| Compound | Space group | Functional | V/N [Å³/atom] | experiment |
|---|---|---|---|---|
| 4H-SnS2 | - | HSE06+D3 | 21.8 | - |
| Cs2Te2 | Pbam | r²SCAN+rVV10 | 43.7 | - |
| trigonal ordered Ge0.75Si0.25O2 | P3221 | r2SCAN | 13.3 | - |
| tetragonal Bi2NiO4 | P4/ncc | r2SCAN | 14.6 | - |
| orthorhombic Ir4Si | Cmmm | r2SCAN | 14.6 | - |
| cubic Mg24Cd6AuGaS32 | P-43m | r²SCANh | 23.0 | - |
| rhombohedral KBa3CdAsS3 | R3m | r2SCAN | 33.1 | - |
| tetragonal SrCu2Si2 | I4/mmm | PBEsol | 16.8 | volume 17.64 Å³/atom (diffraction) |
| cubic RuIr3Sn8 | Pm-3m | r2SCAN | 21.4 | - |
| Zr2Ti19Al39 | Pmm2 | r2SCAN | 16.0 | - |
| tetragonal Cs3RbLi3Te3 | P4/nmm | PBEsol | 39.0 | - |
| tetragonal BaMo6O12 | I4/m | HSE06 | 11.9 | - |
| monoclinic AgBeGaTe3 | Cm | r²SCAN+rVV10 | 27.3 | - |
| CsCaSiTe3 | P-31m | r²SCAN+rVV10 | 39.1 | - |
| monoclinic LaW2SbO9 | C2/c | r2SCAN | 17.1 | - |
| orthorhombic La8Pd8Sn4H | Amm2 | r2SCAN | 23.8 | - |
| trigonal AgAu2TaTe4 | P3m1 | r²SCAN+rVV10 | 25.2 | - |
| orthorhombic Ti8Sn15MoO48 | Cmm2 | HSE06 | 11.4 | - |
| monoclinic Cr4Sb2O9 | C2/c | r²SCAN+U | 12.0 | - |
| BaPtAl3 | I4mm | r2SCAN | 22.1 | - |
| CdI2-type NiO2 | - | r²SCAN+U+rVV10 | 9.6 | - |
| trigonal Cs2Sc3O2N2 | P-3m1 | r²SCAN+rVV10 | 31.1 | - |
| tetragonal BaCd18Zn17Se36 | I-42m | r²SCANh | 26.1 | - |
| Ta12V4InSe7 | P4mm | r²SCAN+rVV10 | 17.9 | - |
| Ca3Pb3Bi6Te16 | C2/m | r²SCAN+rVV10 | 34.6 | - |
| Ca4MgS5 | I4/m | r2SCAN | 22.0 | - |
| monoclinic ordered W0.5Mo0.5Te2 | Cm | vdW-DF-cx | 24.9 | - |
| monoclinic Hf2Zr2TiC3N2 | Cm | r2SCAN | 11.9 | - |
| orthorhombic LaHfTi2Ta3N10 | Amm2 | r2SCAN | 12.5 | - |
| tetragonal Cd2GeS4 | I-4 | r2SCAN | 23.9 | - |
| cubic Zn2Ge3O8 | P4332 | r2SCAN | 10.7 | volume 10.65 Å³/atom (diffraction) |
| La2ScGaO6 | P21/c | r2SCAN | 12.6 | - |